Simulation summary

When CdZn3W4O16 in P2 is calculated with DFT-PBEsol, the theoretical smallest direct gap is 2.946 eV.

When RbCdCl$_3$ in P6$_3$/mmc, #194 is calculated with hybrid DFT (HSE06), the theoretical smallest direct gap is 4.923 eV.

We ran hybrid DFT (HSE06) on HfZrRh2As2 in R3m and found that its theoretical smallest direct gap is 1.519 eV and its hole mass (harmonic mean over directions) is 0.289 m_e.

When BaSrMo$_2$O$_8$ in Pm, #6 is calculated with DFT (r2SCAN), the theoretical smallest direct gap is 4.345 eV. When BaSrMo2O8 (alloy, I41/a) is measured, the band gap is 4.71 eV (nanostructure, UV-visible absorption).

We ran hybrid DFT (HSE06) on Ga$_2$Si$_2$S$_3$O$_3$ in P1, #1 (cell parameters taken from Al$_2$Si$_2$S$_3$O$_3$) and found that its theoretical smallest direct gap is 3.196 eV.

We ran M06-SX on LuScAs$_2$O$_8$ in I$\bar{4}$m2, #119 and found that its theoretical smallest direct gap is 6.632 eV.

When Sr2CaBN3 in P4/mmm is calculated with hybrid DFT (HSE06), the theoretical smallest direct gap is 1.734 eV.

We ran evGW0@PBEsol on MgZnCd$_2$Te$_4$ in Cm, #8 and found that its theoretical smallest direct gap is 1.912 eV.

When GaAl$_4$BAs$_6$ in Cm, #8 (cell parameters taken from GaAl$_4$BP$_6$) is calculated with rMS-RPBEl, the theoretical smallest direct gap is 0.918 eV.

We ran RS-DDH on MgZn$_3$O$_4$ in Cmmm, #65 (uniaxial strain ∥ [100]: -3.6%, transverse dimensions constant) and found that its theoretical smallest direct gap is 3.785 eV. In experiments on MgZn3O4 (alloy, P63mc), the band gap is 3.83 eV (film, optical absorption).

We ran DD-PBE0 on GaSeCl in P2$_1$/m, #11 (cell parameters taken from GaSCl) and found that its theoretical smallest direct gap is 4.116 eV.

When SiSeH$_2$ in Cm, #8 (cell parameters taken from SiSH$_2$) is calculated with DSH, the theoretical smallest direct gap is 3.568 eV.

We ran optB88-vdW on AuPO4 in I-4 and found that its theoretical smallest direct gap is 1.831 eV.

We ran PBEsol0 on α-V2O5 in Pmmn (+3% biaxial strain in the (100) plane) and found that its theoretical smallest direct gap is 4.603 eV. Experiment gives unstrained V2O5 (Pmmn) a smallest direct gap of 2.3 eV (powder, diffuse reflectance).

We ran vdW-DF3-opt2 on open-framework Si (Si24) in Cmcm, #63 and found that its theoretical smallest direct gap is 0.563 eV. Measurements on it find a smallest direct gap of 1.51 eV (single crystal, optical absorption).

We ran HSEsol on Hg$_3$BeSe$_2$Te$_2$ in Pmm2, #25 and found that its theoretical smallest direct gap is 0.484 eV.